Simulation summary

B6N5P (Cm) ((001) biaxial strain, ε = +2.4%) was studied in GFN1-xTB (tight binding), where its mean atomic volume equals 7.1 Å3/atom.
Within PET-MAD-S 1.6 (machine-learned potential), tetragonal CrB (I4_1/amd) is found to have a mean atomic volume of 8.2 Å3/atom. When CrB (Cmcm) is measured, the volume is 8.50 Å³/atom (diffraction).
Within PET-OMat-S (machine-learned potential), CoNiSr2O6 (P4/mmm) ((100) biaxial strain, ε = -1.2%) is found to have a mean atomic volume of 11.5 Å3/atom.
anatase TiO2 (I41/amd) was studied in GFN1-xTB (tight binding), where its mean atomic volume equals 10.2 Å3/atom. In the lab, it shows a volume of 11.35 Å³/atom (298 K, diffraction).